1. NiNbSi [P-62m]: r²SCAN+rVV10+SOC cell volume per atom 13.4 Å^3/atom
2. BiYSe2F2 [Pm]: vdW-DF3-opt1 cell volume per atom 20.0 Å^3/atom
3. Cs2TeI4 [I4/mmm]: r2SCAN cell volume per atom 54.0 Å^3/atom
4. AgKSe [P4/nmm]: r²SCAN+D3(BJ) cell volume per atom 25.2 Å^3/atom [experiment: volume = 25.84 Å³/atom (diffraction)]
5. In4As2PSb [I-4]: HSE06 cell volume per atom 29.3 Å^3/atom
6. Ta5Cr [C2/m], +1% uniaxial strain along [001]: HSEsol cell volume per atom 16.7 Å^3/atom
7. La2Se3 [Fddd]: r2SCAN cell volume per atom 35.3 Å^3/atom
8. Ca2AuBi [Immm]: optB88-vdW cell volume per atom 27.0 Å^3/atom